Calculated properties

perovskite LaInO3 was studied in SevenNet-0 (machine-learned potential), where its average volume per atom equals 14.5 Å^3/atom. In experiments on it, the volume is 13.97 Å³/atom (295 K, diffraction).
Within PBE+D3(BJ), a substitutional Bi impurity at the S site (BiS) (next to 3 Ti) in TiMoS4 in P-6m2 (1 in 16) is found to have a substitution energy of 1.65 eV.
A 2D sheet of Hf2ZrS6 in C2/m (1 layer) was studied in PET-OMAD-S+D3(BJ) (machine-learned potential), where its cleavage energy equals 0.66 J m-2.
Within hybrid DFT (HSE06), a 2D sheet of ordered GeS0.5Se0.5 in Pmc21 (3 layers) (remark: doubtful) is found to have an electron affinity of 3.21 eV.
Hf3S5Se in Cm was studied in PBE+D3(BJ), where its average layer spacing d_avg equals 5.820 Å.
Ta2NbC3 in I4/mmm was studied in PET-OMAD-S (machine-learned potential), where its Voigt–Reuss–Hill shear modulus equals 152.3 GPa, its modulus of elasticity (Hill average) equals 390.5 GPa, its elastic constant C11 equals 488.1 GPa, its elastic constant C12 equals 271.3 GPa, its elastic constant C13 equals 139.7 GPa and its elastic constant C33 equals 609.2 GPa.
A neutral Zn-site vacancy (VZn) in ZnAl2Se4 in I-4 (35-atom cell) was studied in DFT-PBE, where its cell spin magnetic moment equals 2 μ_B and its maximum atom-resolved spin moment equals 0.221 μ_B.
The (11-20) surface of CdHgZnTe3 in P3m1 (6.7 Å film) was studied in MACE-MPA-0 (machine-learned potential), where its surface energy equals 0.14 J m-2.
A sheet of As2Te3 was studied in optB86b-vdW, where its computed largest gap near EF equals 0.587 eV and its computed energy gap between occupied and unoccupied states equals 0.587 eV.
LiFe6Si3Ge in R3m was studied in DFT-PBEsol, where its E_form equals -0.37 eV/atom.
Within DFT-PBEsol, a substitutional Bi impurity at the Ge site (BiGe) (site 2 of 2) in HfZrGe2O8 in I-4 (1 in 4) (remark: doubtful: the moment doesn't fit the electron count, so bands are partly filled on this k-mesh) is found to have a cell spin magnetic moment of 0.866 μ_B and a maximum atom-resolved spin moment of 0.153 μ_B.
Within DFT-PBEsol, the (001) surface of NiAl5 in P2/m (6.5 Å film) (remark: doubtful) is found to have a DOS within ~0.2 eV of EF of 0.495 states/eV per atom.
Within optB88-vdW, a substitutional Sb impurity at the Te site (SbTe) (next to 3 Cd and 1 Zn) in ordered Cd0.5Zn0.5Te in R3m (1 in 14) is found to have a computed largest gap near EF of 0.443 eV and a computed energy gap between occupied and unoccupied states of 0.000 eV.
Within rev-vdW-DF2, a 2D sheet of CdSnCl4 in C2/m (1 layer) is found to have an electron affinity of 3.96 eV.
Ta2W2GeSi7 in Cm was studied in WC, where its DOS within ~0.4 eV of EF equals 0.239 states/eV per atom.
Mg2ZnO3(10-10) in P-3m1 (10.4 Å film) was studied in r2SCAN+D4, where its electron affinity equals 3.67 eV.